DFT results

r²SCAN predicts that a (1 0 0)-oriented surface of MgYbGe [Pnma] (3.6 Å slab) has an average distance from each atom to its closest neighbor of 2.769 Å, a separation of the film's two opposite outermost atomic planes of 2.664 Å and a minimum interatomic distance of 2.699 Å.
DD-r2SCANH gives BaSrCrNbO6 [F-43m] (remark: not the ground state) a calculated VBM–CBM gap of 3.70 eV.
r2SCAN-L predicts that Ni replacing Pd in PdRh4La6 [I-42m] (1 out of 4) has an average DOS within approximately ±0.4 eV of the Fermi level of 0.669 states/eV per atom.
r2SCAN+D3(BJ)-ATM predicts that InPtTi6 [Pm-3] has an average DOS within approximately ±0.4 eV of the Fermi level of 1.107 states/eV per atom.
HSE gives a (11-20) film of Fe6Co (about 10 Å thick ({321} on the underlying cubic axes)) a total magnetic moment per atom of 2.76 μ_B/atom.
HSE gives Ge substituting for O (site 3 of 3) in SrTa4O11 [P6322] (1 in 22) a calculated largest spacing between adjacent energy levels near the Fermi level of 2.940 eV and a calculated HOMO-LUMO energy gap ΔE_HL of 1.344 eV.
r2SCAN+D3(BJ)+SOC predicts that a neutral Se vacancy (site 3 of 7) in Ti2Sn2SSe7 [P3m1] (36-atom cell) has a calculated HOMO-LUMO energy gap ΔE_HL of 0.054 eV.
r²SCAN gives S replacing O in ilmenite-type SnCaO3 (1 out of 24) a calculated largest spacing between adjacent energy levels near the Fermi level of 3.238 eV and a calculated HOMO-LUMO energy gap ΔE_HL of 3.238 eV. Experimentally, undoped SnCaO3 (R-3) has a band gap of 4.4 eV (powder, optical absorption).